Pt2GeSi (space group Cm) by mBEEF → volume per atom 16 Å³ per atom
HfZr2N2 (space group Immm) by r2SCAN+rVV10 → volume per atom 14 Å³ per atom
Cd4Se2STe (space group Pm) by DFT-r2SCAN → volume per atom 29 Å³ per atom
TiCr3 (space group Immm) by DFT-PBEsol → volume per atom 12 Å³ per atom
AlCo2Si2 (space group P-3m1) by DFT-r2SCAN → volume per atom 12 Å³ per atom
rocksalt zinc monoxide (space group Fm-3m), +1.5% biaxial strain in the (110) plane by rigid-ion Morse (force field) → volume per atom 9 Å³ per atom [experimental value: unstrained ZnO (P63mc): volume = 11.90 Å³/atom (293 K, diffraction)]
PbSn3Ge8 (space group Cm) by DFT-HSE06 → volume per atom 27 Å³ per atom
YLaSbTe (space group R3m) by rev-vdW-DF2 → volume per atom 32 Å³ per atom
AlIr2YLa (space group C2) by DFT-PBEsol → volume per atom 21 Å³ per atom
AlGa2In2As5 (space group Imm2) by DFT-HSE06 → volume per atom 25 Å³ per atom
Ba2CdWO6 (space group I4/m) by DFT-HSE06 → volume per atom 15 Å³ per atom
Mg4Cd2TeSe5 (space group P1) by DFT-PBEsol → volume per atom 28 Å³ per atom
Hg6Se5Te (space group P3m1) by DFT-r2SCAN → volume per atom 31 Å³ per atom
rock-salt PbSe (space group Fm-3m) by PET-OMAD-S (machine-learned potential) → volume per atom 28 Å³ per atom [experimental value: volume = 28.67 Å³/atom (298 K, diffraction)]
In2AlPSb2 (space group Cm), at 2 GPa by DFT-r2SCAN → volume per atom 29 Å³ per atom
Zn2CdSe3 (space group P31m) by r2SCAN+D3(BJ) → volume per atom 24 Å³ per atom
lithium tetrathioantimonate (Li3SbS4) (space group I-42m) by DFT-r2SCAN → volume per atom 22 Å³ per atom
SnMn2Te4 (space group Cmmm) by DFT-r2SCAN (remark: not the ground state) → volume per atom 28 Å³ per atom
Fe5Hf (space group F-43m) by DFT-HSE06 → volume per atom 14 Å³ per atom
SnWS2Te2 (space group P-6m2) by rVV10 → volume per atom 25 Å³ per atom
AlCuV2 (space group I4/mmm) by BLYP → volume per atom 14 Å³ per atom
Sc8Si5C (space group I-4) by DFT-r2SCAN → volume per atom 19 Å³ per atom
AlGaB2N4 (space group Amm2) by DFT-r2SCAN → volume per atom 8 Å³ per atom
NiSi (space group Pmmn) by DFT-PBEsol → volume per atom 11 Å³ per atom [experimental value: NiSi (Pnma): volume = 12.09 Å³/atom (diffraction)]